Calculated properties

HSE06 gives Pb2InNbO6 (PIN) [Amm2] ((100) biaxial strain, ε = -2%) a calculated lowest direct band-gap energy E_dir of 4.076 eV.
RPBE predicts that TaNbO5 [Pm] has a calculated lowest direct band-gap energy E_dir of 2.433 eV.
GW (G₀W₀@LDA) gives w-BN [P63mc] a calculated lowest direct band-gap energy E_dir of 10.25 eV. In the lab, BN (hexagonal (layered), P63/mmc) shows a smallest direct gap of 6.42 eV (film, 300 K, photocurrent excitation spectroscopy).
HSEsol predicts that argutite (germanium(IV) oxide) has a calculated lowest direct band-gap energy E_dir of 3.843 eV. Experimentally, it has a band gap of 4.68 eV (rutile).
LDA gives PtMgSr3O6 [R-3c] (uniaxial strain ∥ [1-100]: -1.6%) a calculated lowest direct band-gap energy E_dir of 2.759 eV.
PBEsol predicts that In4YN5 [C2/m] (constrained to the YSc4N5 lattice) has a calculated lowest direct band-gap energy E_dir of 1.109 eV.
HSE06 gives TiHfSrBaO6 [F-43m] a calculated lowest direct band-gap energy E_dir of 4.016 eV.
HSE06@PBE gives ZrHfGeSiO8 [I-4] a calculated lowest direct band-gap energy E_dir of 6.400 eV.